{"compound": "Y2Ni2Sn", "space_group": "Immm", "method": "r²SCAN+rVV10", "formation energy [eV/atom]": -0.60}
{"compound": "Hg1 Te3 Zn2", "space_group": "No. 9", "system": "gap: HSE06, wavelength: 589, thickness: 500", "method": "r²SCAN+rVV10 with independent particles and HSE06's gap, at long wavelengths", "long-wave refractive index by independent particles": 2.94, "long-wave birefringence by independent particles": 0.035}
{"compound": "Li4 Se8 Sn3", "space_group": "No. 166", "system": "(02-21) face", "method": "r²SCAN", "surface energy [J/m2]": 0.33}
{"compound": "Os1 Ta2 Tc1", "space_group": "No. 225", "system": "(110) face", "method": "r²SCAN", "surface energy [J/m2]": 2.67}
{"compound": "ZrTaOs", "space_group": "P4/nmm", "system": "(001) surface", "method": "r²SCAN", "work function [eV]": 4.33}
{"compound": "Co4 Ga1 Ge3", "space_group": "No. 146", "method": "OFR2", "volume [Å³/atom]": 11.9}
{"compound": "Hf4C3", "space_group": "R-3m", "system": "(0001) surface", "method": "r²SCAN", "remark": "on (0001), with the saddle 0.67 eV below the gas", "barrier to splitting gaseous H2O in r2SCAN [eV]": 0.00}
{"compound": "Au7 Ba12 Sr1", "space_group": "No. 148", "system": "(11-20) face", "method": "the study of adsorption in HSE06 (starting from r²SCAN's structures)", "adsorption energy of H by HSE06 [eV]": -0.333, "adsorption energy of CO by HSE06 [eV]": -0.95, "adsorption energy of H less that of CO by HSE06 [eV]": 0.62}
{"compound": "ThSnSe", "space_group": "P4/nmm", "system": "(001) surface", "method": "the study of adsorption in HSE06 (starting from r²SCAN+rVV10's structures)", "adsorption energy of O by HSE06 [eV]": 0.49}
{"compound": "N3 S1 Y4", "space_group": "No. 166", "method": "r²SCAN", "density [g/cm³]": 5.52, "energy above competing phases [meV/atom]": 1, "cohesive energy [eV/atom]": 6.26, "states at Fermi level [per eV per atom]": 0.17}
{"compound": "Ge4 Ni3 Rh1", "space_group": "No. 11", "system": "(001) face, ISPIN = 1", "method": "RPBE", "surface energy [J/m2]": 1.23}
{"compound": "MgCdSn2As4", "space_group": "I-4", "method": "r²SCAN", "shear modulus [GPa]": 25, "Young's modulus [GPa]": 66}
{"compound": "Sc2Cu17", "space_group": "R-3m", "system": "(10-10) surface", "method": "r²SCAN", "surface energy [J/m2]": 1.58}
{"compound": "low quartz (silicon dioxide)", "experimental value": "SiO2 (P42/mnm): optical gap 8.75 eV (single crystal, 290 K, optical absorption threshold)", "method": "r²SCAN+U", "calculated least direct gap [eV]": 6.88}
{"compound": "rocksalt magnesium selenide", "system": "substitutional lithium impurity at the magnesium site (Li_Mg)", "method": "the study of a defect (r²SCAN, against HSE06's band edges, with one trapped carrier's self-interaction removed)", "dopant's formation energy in mid-gap [eV]": -0.24}
{"compound": "zinc metaarsenite", "space_group": "No. 14", "system": "substitutional germanium impurity at the arsenic site (Ge_As)", "method": "the study of a defect (r²SCAN+rVV10, against HSE06's band edges)", "defect's formation energy in mid-gap, under the growth that favours it [eV]": 1.64}